{"compound": "Ca₂GaO₆Pt", "space_group": "R3̄", "method": "r2SCAN+D3(BJ)-ATM", "computed band gap [eV]": 0.00}
{"compound": "Ta2Ni", "space_group": "I4/mmm", "method": "HSE06", "computed band gap [eV]": 0.00, "experiment": "Ta2Ni (C16, I4/mcm): band gap 0 eV (a metal, no gap)"}
{"compound": "Ga4SbP3", "space_group": "P-43m", "method": "PBEsol", "computed band gap [eV]": 0.33}
{"compound": "aluminum orthoniobate", "space_group": "P2₁/c", "method": "r2SCAN", "computed band gap [eV]": 2.24}
{"compound": "beta-V2O5", "space_group": "P21/m", "method": "HSEsol", "computed band gap [eV]": 2.84, "experiment": "V2O5 (Pmmn): band gap 2.3 eV"}
{"compound": "CuAgBr2Cl2", "space_group": "C2", "method": "rev-vdW-DF2", "remark": "not the ground state", "computed band gap [eV]": 0.00}
{"compound": "Ag₅Bi₂Cs", "space_group": "P3m1", "method": "HSE03", "computed band gap [eV]": 0.00}
{"compound": "GaAl2Sb3", "space_group": "C2221", "method": "evGW0@r2SCAN", "computed band gap [eV]": 1.52}
{"compound": "barium silicide", "space_group": "P4₃32", "method": "HSE06", "computed band gap [eV]": 0.37, "experiment": "BaSi2 (orthorhombic): band gap 1.3 eV (polycrystal, resistivity vs temperature)"}
{"compound": "CdS₂SeZn₂", "space_group": "Cmc2₁", "method": "B3PW91", "computed band gap [eV]": 2.84}
{"compound": "Bi₄GeTe₇", "space_group": "P3̄m1", "system": "-1.6% uniaxial deformation along [112̄0]", "method": "HSE06", "computed band gap [eV]": 0.96, "experiment": "unstrained Bi4GeTe7 (P-3m1): band gap 0.21 eV (powder, temperature dependence of resistivity in the intrinsic region)"}
{"compound": "AuCdNi₂", "space_group": "P4/mmm", "system": "+0.5% uniaxial deformation along [100]", "method": "r2SCAN+SOC", "computed band gap [eV]": 0.00}